DFT-PBEsol gives Ca3WO6 (P21/c) (+2.25% shear strain between [100] and [010]) a static dielectric constant κ of 28. When unstrained Ca3WO6 (P21/c) is measured, the static permittivity is 15.3 (polycrystal, microwave dielectric measurement).

DFT-PBEsol predicts that strontium peroxide (I4/mmm, no. 139) has a static dielectric constant κ of 15.

DFT-PBEsol predicts that TeSe3O12 (P2) (+3% shear strain between [001] and [010]) (remark: doubtful) has a static dielectric constant κ of 14.

DFT-PBEsol predicts that Ga2 Se2 Te1 (I41md, no. 109) has a static dielectric constant κ of 10.

DFT-PBEsol gives Bi1 O3 Sb1 (Pna21, no. 33) (+3% uniaxial strain along [100], other dimensions held) a static dielectric constant κ of 28.

DFT-r2SCAN gives β-Ga2O3 (C2/m) (-1% biaxial strain in the (001) plane) a static dielectric constant κ of 11. Experimentally, unstrained Ga2O3 (β, C2/m) has a static permittivity of 9.57.

DFT-r2SCAN predicts that Ba3 Mo1 O6 (C2/m, no. 12) (+2% biaxial strain in the (010) plane, other dimensions held) has a static dielectric constant κ of 46.

DFT-r2SCAN predicts that ordered Ba1.5Sr0.5BiInS5 (Cm, no. 8) has a static dielectric constant κ of 31.

DFT-r2SCAN gives CsRbScInO4 (P2/m) a static dielectric constant κ of 18.

DFT-r2SCAN gives Cl2 F1 Lu1 (C2/c, no. 15) (at 16 GPa) a static dielectric constant κ of 8.

DFT-r2SCAN predicts that ordered Cd0.8Mg0.2Se (I-4m2, no. 119) has a static dielectric constant κ of 9.

DFT-r2SCAN predicts that rubidium hydride (P63/mmc, no. 194) has a static dielectric constant κ of 7.

r2SCAN+D3(BJ)-ATM predicts that rock-salt-derived Mg2NbN3 (C2/m, no. 12) has a static dielectric constant κ of 122.

DFT-PBEsol gives ordered BeHgSe1.5S0.5 (Pm, no. 6) (remark: doubtful) a static dielectric constant κ of 14.

DFT-r2SCAN gives As1 Ga2 S3 Sc1 (Cm, no. 8) (remark: doubtful) a static dielectric constant κ of 10.

DFT-PBEsol gives diamond (carbon) (+3.38% shear strain between [001] and [110]) a static dielectric constant κ of 6. As measured, unstrained C (Fd-3m) has a static permittivity of 5.7 (roughly).

DFT-PBEsol gives ordered CdBeS1.5Se0.5 (R3m, no. 160) a static dielectric constant κ of 9.

DFT-r2SCAN gives barium germanate (R-3, no. 148) (+1% biaxial strain in the (11-20) plane) a static dielectric constant κ of 15.

DFT-r2SCAN predicts that SrSiTeO6 (P-6c2) has a static dielectric constant κ of 8.

DFT-r2SCAN gives Al2 Ga1 N3 (Imm2, no. 44) (on the lattice of ScAl2N3) a static dielectric constant κ of 10.

DFT-PBEsol gives KTlS2 (I4/mcm) a static dielectric constant κ of 11.

DFT-PBEsol gives scheelite-type ScVO4 (I41/a) (+1.5% biaxial strain in the (001) plane) a static dielectric constant κ of 26.

r2SCAN+D4 predicts that RbAg3Te2 (P-3m1) (+1.6% biaxial strain in the (0001) plane, other dimensions held) has a static dielectric constant κ of 7.

DFT-r2SCAN gives Ge1 Hf1 O7 Si1 Sn1 (P1, no. 1) a static dielectric constant κ of 21.